[DFT (r2SCAN)] Na3AsS3 [P2_13, #198]: volume = 22 A^3/atom [measured: volume 22.45 Å³/atom (diffraction)]
[PBE0] RbBrF6 [Fm-3m, #225]: volume = 26 A^3/atom
[DFT (r2SCAN)] RhPb [P6_3/mmc, #194]: volume = 21 A^3/atom [measured: RhPb (P6/mmm): volume 20.61 Å³/atom (diffraction)]
[r2SCAN0] LiBF4 [Pmn21]: volume = 10 A^3/atom [measured: LiBF4 (P3121): volume 12.67 Å³/atom (200 K, diffraction)]
[DFT (r2SCAN)] Cd3AsAt3 [Amm2, #38]: volume = 40 A^3/atom
[HSE06+D3] rocksalt EuS: volume = 25 A^3/atom [measured: volume 26.58 Å³/atom (diffraction)]
[DFT (r2SCAN)] La2Rh2PbSn3 [Amm2]: volume = 25 A^3/atom
[DFT-PBE] CrO3 [Ama2, #40]: volume = 19 A^3/atom
[r2SCAN+U+rVV10] TiSCl [P1, #1]: volume = 22 A^3/atom
[DFT (r2SCAN)] Zr2NiRh5B2 [I4/mmm, #139]: volume = 14 A^3/atom
[DFT (r2SCAN)] Ce2FeGa6 [Fm-3m, #225]: volume = 19 A^3/atom
[DFT (r2SCAN)] K2FeH7 [Imm2, #44], spin polarization neglected: volume = 14 A^3/atom
[r2SCANh] Cs2BiO2I [C2/m, #12]: volume = 34 A^3/atom
[r2SCAN+U] Co5O8 [R-3m, #166]: volume = 10 A^3/atom
[HSEsol] BaPb2Cl6 [P-31m, #162]: volume = 34 A^3/atom
[DFT (r2SCAN)] CuAl2Cl8 [P2_1/c, #14]: volume = 28 A^3/atom [measured: volume 27.25 Å³/atom (diffraction)]
[r2SCAN+rVV10] Cs3PtO4 [I4/mmm]: volume = 22 A^3/atom
[r2SCAN+U] FeF3 [P6/mmm, #191]: volume = 16 A^3/atom [measured: FeF3 (R-3c): volume 12.98 Å³/atom (diffraction)]
[DFT (r2SCAN)] CsAsF6 [R-3m]: volume = 18 A^3/atom
[DFT (r2SCAN)] Li2NbH7 [I4/mmm, #139]: volume = 9 A^3/atom
[DFT (r2SCAN)] SrPb2(PF6)F5 [P1, #1]: volume = 16 A^3/atom
[r2SCAN+rVV10] Rb2WSe4 [Pnma]: volume = 33 A^3/atom
[hybrid DFT (HSE06)] GeRuO4 [I4_1md, #109]: volume = 10 A^3/atom
[DFT (r2SCAN)] K2CrI4 [I4/mmm, #139]: volume = 44 A^3/atom